First-principles data

With r²SCAN+rVV10, we obtain for the (010) surface of Cd5P2I4 (space group C222) a surface energy σ of 0.24 J/m². With r²SCAN+rVV10, we obtain for BaLi2S2 (space group I4/mmm, no. 139) a bulk modulus of 49 GPa. Calculations on BiLa6S7 (space group R3, no. 146) with r2SCAN yield a magnetization M of 0.00 μB/atom. Calculations on MoAlO3 (space group P-6m2, no. 187) with r²SCAN+U yield a formation energy of -2.65 eV/atom. Calculations on Bi3Pb (space group R-3m, no. 166) with r²SCAN+rVV10 yield an ω_p,a of 10.05 eV, a plasma frequency along the b axis of 10.05 eV, a plasma frequency along the c axis of 10.14 eV and a maximum directional plasma frequency ω_p,max of 10.14 eV. Calculations on SnPbTe2 (space group R-3m, no. 166) with phonons at Γ and the response to a field (r²SCAN+rVV10) yield an effective polar phonon energy of 15 meV. With r²SCAN+rVV10, we obtain for a (0001) slab of Pt5Te6 (space group R-3m, no. 166) an electron work function of 4.77 eV. With r²SCAN+rVV10, we obtain for LiHgAsS4 (space group I-4) a bulk modulus of 34 GPa. Calculations on NiMgO2 (space group R-3m, no. 166) (temperature: 300, mass of: Mg, mass: 58.7) with Boltzmann equation in r²SCAN+U, with Mg's mass set to 58.7 (remark: without scattering by spins) yield a lattice thermal conductivity along the b axis at 300 K (BTE, r2SCAN+U) with the atomic mass of one element modified of 25.19 W/mK and a r²SCAN+U Boltzmann transport lattice thermal conductivity κ_lat along c at 300 K with one element assigned a different mass of 26.49 W/mK. Calculations on ordered Sb2Te0.5Se2.5 (space group P21, no. 4) (gap: HSE06) with Meep, on r²SCAN+rVV10 with the gap of HSE06 yield a reticle-induced offset in best focus between two pitches of 11.7 nm and an image contrast of the mask's dense lines of 93.1 %. Experimentally, ZnAs (Pbca) has a band gap of 0.9 eV (diffuse reflectance). Calculations on CdSb-type ZnAs with HSE06 yield a calculated band-gap energy of 0.90 eV. With rev-vdW-DF2, we obtain for Zr2CaO2N2 (space group Pnma, no. 62) a V/N of 12.8 A^3/atom.